A neutral missing zinc atom (v_Zn) in ZnHgCa₂Te₄ in I4̄2m was studied in r²SCAN, where its change of the net moment by a vacancy equals 0.00 μB.
the GaKSb₄(101) surface in Pnma was studied in r²SCAN (remark: on (101), next to Sb), where its barrier to splitting adsorbed CH4 in r2SCAN equals 2.49 eV, its barrier to splitting gaseous CH4 in r2SCAN equals 2.337 eV, its energy of CH4's fragments side by side in r2SCAN equals 0.71 eV and its transition-state energy for splitting CH4 in r2SCAN equals 2.34 eV.
Measurements on the (110) surface of InP (F-43m) find an ionisation energy of 5.69 eV ((110) face, photoelectric threshold) and an electron affinity of 4.38 eV (single crystal, (110) face, photoelectric threshold minus gap). Within r²SCAN+rVV10, the zinc blende InP(110) surface in F4̄3m is found to have a semilocal ionisation energy of 5.38 eV and a semilocal electron affinity of 4.32 eV.
the calcite-type MgCO₃(101̄4) surface was studied in r²SCAN, where its ionization potential equals 7.10 eV.